DFT results

MACE-MPA-0 (machine-learned potential) run on YSc3In2N6 (yttrium scandium indium nitride) (C2/m) finished: volume = 12.5 Å³/atom
PET-OMAD-S+D3(BJ) (machine-learned potential) run on ordered Ga0.2Al0.8Sb (Imm2) finished: volume = 28.1 Å³/atom
RPBE run on MgZnO2 (P3m1) finished: volume = 12.7 Å³/atom
PET-OMat-S (machine-learned potential) run on LiInTe2 (lithium indium ditelluride) (P3m1) finished: volume = 34.1 Å³/atom
DFT-LDA run on Al2 Ga2 P1 Sb3 (Amm2) finished: volume = 25.9 Å³/atom
r2SCAN meta-GGA run on TiNiGe2 (Pmn21) finished: volume = 14.7 Å³/atom
DFT (PBEsol) run on RuIr2NiAl4 intermetallic (R-3m) finished: volume = 13.0 Å³/atom
DFT (PBEsol) run on ordered Si0.875Ge0.125 (Cm) finished: volume = 20.3 Å³/atom
SevenNet-0 (machine-learned potential) run on Ge1 Ni1 Pd1 Si1 (Pmn2_1) (remark: doubtful: it relaxed to a cell whose proportions differ from the given one's by over 8%) finished: volume = 14.3 Å³/atom
revPBE run on B3 silver(I) chloride finished: volume = 28.6 Å³/atom; vs experimental value: AgCl (Fm-3m): volume 21.33 Å³/atom (diffraction)
PET-OMat-S (machine-learned potential) run on L12 Fe3Pt finished: volume = 13.1 Å³/atom; vs experimental value: volume 14.49 Å³/atom (diffraction)
r2SCAN meta-GGA run on InAlGa2O6 (indium aluminum gallium oxide) (R3) finished: volume = 10.1 Å³/atom